Computed values

Task: estimate the hybrid DFT (HSE06) result for Ag4Zn4AlGa3Te12 (P1).
Answer: volume 30.3 Å³ per atom

Q: What does DFT (PBEsol) give for hexagonal MgLu₂B₆ (P6/mmm, no. 191)?
A: The N(E) within ~0.4 eV of EF is 0.262 states/eV per atom, the GH is 167.4 GPa, the Young's modulus E in the Hill approximation is 380.6 GPa, the c11 is 441.6 GPa, the c12 is 57.41 GPa and the c13 is 57.19 GPa.

Task: estimate the r2SCAN+rVV10 result for a S_N center in rhombohedral MnCN₂ (manganese carbodiimide) (R3̄m, no. 166) (substituted fraction x = 1/16).
Answer: substitutional energy 2.90 eV

Q: What does hybrid DFT (HSE06) give for Pb substituting for Na (site 3 of 3) in Na3InCl6 (R3) (1 in 9)?
A: The substitutional energy is 2.89 eV.

Q: What does hybrid DFT (HSE06) give for a Co_Al center (site 1 of 3) in hexagonal ScAl₂N₃ (P6̄m2, no. 187) (substituted fraction x = 1/12)?
A: The a-axis lattice constant is 3.471 Å, the unit-cell parameter c is 12.64 Å, the avg. dopant–NN distance (5 neighbors) is 2.001 Å and the lattice volume change on a per-atom basis is 0.038 %.

Q: What does DD-RSH-CAM give for zircon-type lanthanum vanadate?
A: The calculated maximum bandgap in the neighbourhood of the Fermi energy is 6.264 eV and the calculated occupied-unoccupied gap is 6.264 eV.
When LaVO4 (monoclinic monazite, P21/c) is measured, the band gap is 3.5 eV (powder).

Q: What does DFT (PBEsol) give for a (112̄0)-oriented surface of hexagonal Zr₄AsN₂S (P6̄m2, no. 187) (6.8 Å slab)?
A: The calculated Eg is 0.00 eV.

Task: estimate the DFT (PBEsol) result for In2HfCl2Br4 (C2/m) (remark: doubtful).
Answer: conduction-band effective mass 1.26 m_0

Task: estimate the DFT (r2SCAN) result for a neutral Fᵢ center in rhombohedral MnIn₂SnO₆ (R3̄, no. 148) (supercell size: 30 atoms) (remark: not the ground state).
Answer: N(E) within ~0.4 eV of EF 0.071 states/eV per atom, DOS spin polarization near EF 98.72 %, net spin magnetization integrated over the cell 14 μ_B and largest on-site spin moment 4.364 μ_B

Task: estimate the DFT (r2SCAN) result for an Ag_Pt center in hexagonal Pt₂B (P6₃/mmc, no. 194) (substituted fraction x = 1/16).
Answer: N(E) within ~0.4 eV of EF 0.427 states/eV per atom

Q: What does DFT (r2SCAN) give for orthorhombic ordered Cs₀.₇₅Rb₀.₂₅F₂ (Immm, no. 71)?
A: The N(E) within ~0.4 eV of EF is 0.645 states/eV per atom, the GH is 13.24 GPa, the Young's modulus E in the Hill approximation is 33.09 GPa, the mixing enthalpy with respect to I4/mmm CsF₂ and I4/mmm RbF₂ is 4.202 meV atom⁻¹, the ν_VRH is 0.250 and the polycrystalline longitudinal sound velocity is 3.043 km s⁻¹.

Q: What does DFT (r2SCAN) give for a (010)-oriented surface of orthorhombic SrO₂ (strontium peroxide) (Immm, no. 71) (10.9 Å slab)?
A: The calculated minimum vertical band gap is 1.856 eV.

Task: estimate the optB88-vdW result for a (001)-oriented surface of monoclinic Sr₂SnS₃ (C2/c, no. 15) (11.9 Å slab).
Answer: E_vac − E_VBM 3.92 eV

Task: estimate the DFT (r2SCAN) result for a (110)-oriented surface of tetragonal MoRh (P4/mmm, no. 123) (5.8 Å slab).
Answer: calculated Eg 0.00 eV
As measured, bulk MoRh (phase not stated) has a band gap of 0 eV (a metal, no gap).

Task: estimate the DFT (PBEsol) result for tetragonal AgBiF₄ (P4/mmm, no. 123).
Answer: volume 15.0 Å³ per atom

Task: estimate the DFT (PBEsol) result for Ag substituting for In (site 2 of 3) in Ba2Zn3In4Ga (C222) (1 in 12).
Answer: N(E) within ~0.4 eV of EF 0.426 states/eV per atom

Task: estimate the DFT (LDA) result for a neutral V_Ag center in tetragonal Au₄Ag₄Sn (I4/mmm, no. 139) (27-atom host supercell, chemical potentials taken from the elemental phases) (remark: doubtful: it includes the strain energy of another functional's geometry).
Answer: formation energy E_f 1.04 eV

Task: estimate the DFT (PBEsol) result for chalcopyrite cadmium tin arsenide.
Answer: K0 56 GPa

Task: estimate the hybrid DFT (HSE06) result for a Cu_Ta center in trigonal TaSi₂ (tantalum disilicide) (P3₂12, no. 153) (substituted fraction x = 1/9).
Answer: N(E) within ~0.4 eV of EF 0.228 states/eV per atom

Task: estimate the hybrid DFT (HSE06) result for a (112̄0)-oriented surface of trigonal Pt₂Ga₂Al (P3̄m1, no. 164) (12.7 Å slab).
Answer: E_vac − EF 4.82 eV

Q: What does DFT (r2SCAN) give for Rh3CoGa4 (P4/mmm)?
A: The ΔEf is -0.60 eV per atom.

Task: estimate the DFT (LDA) result for monoclinic TiCuAu₈ (C2/m, no. 12).
Answer: N(E) within ~0.4 eV of EF 0.450 states/eV per atom

Q: What does BLYP give for a neutral V_Zn center in tetragonal YCuZnAl₂ (I4mm, no. 107) (25-atom host supercell, chemical potentials taken from the elemental phases) (remark: doubtful: it includes the strain energy of another functional's geometry)?
A: The formation energy E_f is 1.36 eV.

Q: What does DFT (PBEsol) give for a neutral V_Hf center (site 1 of 3) in monoclinic Hf₃Ti₂NbO₁₀ (Cm, no. 8) (supercell size: 48 atoms)?
A: The N(E) within ~0.4 eV of EF is 0.353 states/eV per atom, the DOS spin polarization near EF is 48.53 %, the net spin magnetization integrated over the cell is 4.937 μ_B and the largest on-site spin moment is 0.574 μ_B.